Calculated properties

| Compound | Space group | System | expt. | Theory | Remark | Result |
|---|---|---|---|---|---|---|
| Ga2Ag2STe3 | No. 5 | - | - | DFT-r2SCAN | - | cell volume per atom 28 Å³ per atom |
| Ti4NiAu intermetallic | No. 123 | - | - | DFT-PBEsol | - | formation energy -0.3 eV atom⁻¹ |
| fluorite cadmium fluoride | - | - | volume = 13.03 Å³/atom (diffraction) | WC | - | cell volume per atom 13 Å³ per atom |
| BaSrZnB2O6 | Cm | - | - | MACE-MPA-0 (machine-learned potential) | - | formation energy -2.6 eV atom⁻¹ |
| Zn4Be4S7Se | No. 156 | - | - | r²SCAN+SOC | - | cell volume per atom 17 Å³ per atom |
| KMg4As3 (potassium magnesium arsenide) | No. 166 | - | - | mTASK | - | electron band mass 0.37 mₑ |
| B3As2Sb | No. 119 | -2% biaxial strain in the (001) plane | - | DFT-PBEsol | - | cell volume per atom 14 Å³ per atom |
| W2RuIr intermetallic | No. 139 | - | - | DFT-PBEsol | - | formation energy -0.1 eV atom⁻¹ |
| SnPd2Cu intermetallic | No. 225 | - | - | MS0 | - | density of electronic states g(E) within roughly 0.2 eV on either side of the Fermi level 0.369 states/eV per atom; mean magnitude of the group velocity on the Fermi surface 9.544 10⁵ m/s |
| TiCuGe (titanium copper germanide) | No. 189 | - | - | DFT-HSE06 | - | theoretical band gap 0.0 eV |
| CaClI | No. 12 | - | - | r²SCAN+D3(BJ) | - | lowest ω_opt(Γ) (< 0 if imaginary) 43.00 cm⁻¹ |
| HgGa2S2Se2 | C2 | at 1 GPa | - | DFT-r2SCAN | - | cell length a 7.898 Å; b-axis length 10.46 Å; c 5.607 Å; density 5.573 g/cm3; average nearest-neighbor distance 2.360 Å; first-shell Ga bond distance (max.) 2.409 Å |
| ordered Ba0.25Sr0.75Te | No. 65 | - | - | DFT-PBEsol | - | hole effective mass m_h* harmonically averaged over directions 0.336 mₑ; G_VRH 20.53 GPa; isotropic Young's modulus in the Voigt–Reuss–Hill (VRH) scheme 51.45 GPa; isotropic Poisson ratio (VRH) 0.253; aggregate compressional wave velocity V_P 3.510 km/s |
| ZrPdAl | P63/mmc | on the lattice of ZrNiAl | - | DFT-PBEsol | - | electron-phonon resistivity at 300 K 26 μΩ-cm |
| HfFeIrZn intermetallic | No. 216 | on the lattice of TiFeIrZn | - | MACE-MPA-0 (machine-learned potential) | without LO-TO splitting | highest phonon wavenumber at q = 0 (without LO–TO splitting) 229 cm⁻¹ |
| NiSnF6 (nickel tin fluoride) | No. 148 | -3% uniaxial strain along [0001], other dimensions held | - | MACE-MPA-0 (machine-learned potential) | without LO-TO splitting | highest phonon wavenumber at q = 0 (without LO–TO splitting) 602 cm⁻¹ |